Crystal, Space group, Case, Theory, Remark, Result, measured
paraelectric LiNbO3, -, p-type carriers, HSE06 + SOC, -, absolute Seebeck coefficient S(T = 900 K) at doping level N = 1e+18 cm⁻³ 899 μV/K; absolute Seebeck coefficient S(T = 900 K) at doping level N = 1e+19 cm⁻³ 701 μV/K; absolute Seebeck coefficient S(T = 900 K) at doping level N = 1e+20 cm⁻³ 503 μV/K; absolute Seebeck coefficient S(T = 900 K) at doping level N = 1e+21 cm⁻³ 308 μV/K, -
silver cadmium aluminum telluride (AgCd2AlTe4), "I-42m, tetragonal", free carriers (electrons), r²SCAN + SOC, -, maximum S²σ/τ at 900 K for abs(S) ≥ 100 μV/K 7.0 ×10¹⁰ W/(m K² s), -
L12 Pt3In, Pm-3m, -, r²SCAN, -, scattering efficiency of the strongest Raman-active phonon 0 ×10⁻⁹ per cm per sr; differential Raman cross section per unit volume summed over all lines 0 ×10⁻⁹ per cm per sr, -
vivianite-type Ni3(PO4)2·8H2O, -, -, r²SCAN+U+rVV10, -, hull distance 0.0 meV per atom; mass density 2.99 g cm⁻³, density 2.85 g/cm³
strontium hafnium oxide (Sr2Hf7O16), "R-3, rhombohedral", free carriers (electrons), HSE06 + SOC, -, absolute Seebeck coefficient S(T = 300 K) at doping level N = 1e+18 cm⁻³ -690 μV/K; absolute Seebeck coefficient S(T = 300 K) at doping level N = 1e+19 cm⁻³ -491 μV/K; absolute Seebeck coefficient S(T = 300 K) at doping level N = 1e+20 cm⁻³ -293 μV/K; absolute Seebeck coefficient S(T = 300 K) at doping level N = 1e+21 cm⁻³ -105 μV/K, -
intermetallic PdBi, "P63/mmc, hexagonal", -, PBEsol + SOC, -, plasma frequency 6.0 eV; RMS Fermi speed 0.78 ×10⁶ m/s; spin-summed density of states at the Fermi energy 0.50 per eV per atom; Eliashberg coupling constant λ 0.45; λ_tr 0.44; energy below which phonons contribute 50% of the transport coupling constant λ_tr 8.9 meV, -
Ti2Pd3, Cmcm, at 300 K, r²SCAN, "metallic, and in good metals electrons carry most of the heat; the lattice part leaves out scattering by electrons, so may be too high", Wiedemann–Franz estimate of κ_e at T = 300 K 15 W/m·K; phonon thermal conductivity along the a axis 2.3 W/m·K; κ_L along b 2.4 W/m·K; lattice thermal conductivity along the c axis 2.9 W/m·K, -
Zr2FePdBi2, I-42d, -, r²SCAN + SOC, "The undoped crystal's own electrons and holes change the coefficient by 10 μV/K or more up to 10¹⁸ per cm³ at 600 K and up to 10¹⁹ at 900 K, and the second set's often at heavier doping and lower temperature too. Those values, of which some even have their sign reversed, hang on the gap, and on giving electrons and holes the same relaxation time. HSE06 gives these bands a gap of 1.00 eV", intrinsic thermopower at 600 K with a scattering rate proportional to the density of states -512 μV/K; intrinsic thermopower at 900 K with a scattering rate proportional to the density of states -340 μV/K, -
platinum phosphide (Pt5P2), "C2/c, monoclinic", -, r²SCAN, -, first-neighbor distance r(Pt–P) 2.31 Å, -
FeZrF6, P-1, -, r²SCAN+U, -, specific heat at constant volume at 298 K 0.651 kJ/(kg K), -
Ba2Mn(BO3)2, R-3m, -, r²SCAN+U and HSE06, -, largest ω_LO among the polar modes 1331 cm⁻¹, -
double perovskite Ba2InTaO6, -, -, r²SCAN, -, electron–LO-phonon coupling constant α_e 5.05; electron polaron binding energy 347 meV; dimensionless Fröhlich hole–phonon coupling constant 4.09; hole-polaron binding energy E_b 277 meV; polaron-renormalised hole mass 5.8 m_0; mean longitudinal optical phonon energy 64 meV, -
intermetallic Sc2In, "P63/mmc, hexagonal", -, r²SCAN, -, square root of the per-axis mean-square displacement (MSD) of Sc at 298 K 0.100 Å; square root of the per-axis mean-square displacement (MSD) of In at 298 K 0.091 Å, -
wurtzite-derived Zn2PN3, -, -, r²SCAN, -, dimensionless Fröhlich hole–LO-phonon coupling strength 1.3; electron Fröhlich coupling constant 0.78, -
double perovskite Sr2AlNbO6, -, -, r²SCAN, -, average phonon frequency of the Sr atoms 132 cm⁻¹; average phonon frequency of the Al atoms 406 cm⁻¹; average phonon frequency of the Nb atoms 273 cm⁻¹; average phonon frequency of the O atoms 428 cm⁻¹, -
Tm2Cu(SO4)2(TeO3)2, "P-1, triclinic", -, r²SCAN, without LO-TO splitting, top zone-centre optical mode 1186 cm⁻¹, -
calcium platinum oxide (Ca2PtO4), "Pbam, orthorhombic", at 600 K, r²SCAN, -, Λ_median of heat-carrying phonons 15 nm; κ-weighted median phonon speed 3.1 km/s; thermal-conductivity-weighted median phonon lifetime 4.7 ps, -
As2Se3, "Pnma, orthorhombic", -, r²SCAN+rVV10, -, formation energy from the elements -0.1 eV atom⁻¹, "As2Se3 (P21/c): formation enthalpy -85.9 kJ/mol (at 298 K, by fluorine combustion calorimetry)"
CuSbTeO6, "P-31c, trigonal", -, r²SCAN, has imaginary modes; without LO-TO splitting, top zone-centre optical mode 625 cm⁻¹, -
RbUO3Cl, "P21/m, monoclinic", -, r²SCAN, -, ε_∞ 3.32; ε_0 − ε_∞ 6.75; optical refractive index 1.82; birefringence 0.349; below-bandgap Fresnel reflectance 0.085; optical polarizability 13.3 Å³ per formula unit, -
Fe5Si3O12, "Cc, monoclinic", -, r²SCAN+U, without LO-TO splitting, top zone-centre optical mode 1013 cm⁻¹, -
Hg3AsS4Cl, "P63mc, hexagonal", -, r²SCAN+rVV10, -, hull distance 8 meV per atom; energy of cohesion 2.44 eV atom⁻¹; mass density 6.43 g cm⁻³; SOC-corrected formation energy -0.344 eV atom⁻¹, -
sodium thallium nickel fluoride (NaTlNiF6), "P-31c, trigonal", at 300 K, r²SCAN+U, -, phonon thermal conductivity along the a axis 1.9 W/m·K; κ_L along b 1.9 W/m·K; lattice thermal conductivity along the c axis 1.2 W/m·K, -
Cu2SiSeS2, "Imm2, orthorhombic", at 300 K, r²SCAN, -, frequency at 50% cumulative lattice thermal conductivity for 100 nm grains 53 cm⁻¹; frequency at 90% cumulative lattice thermal conductivity for 100 nm grains 296 cm⁻¹, -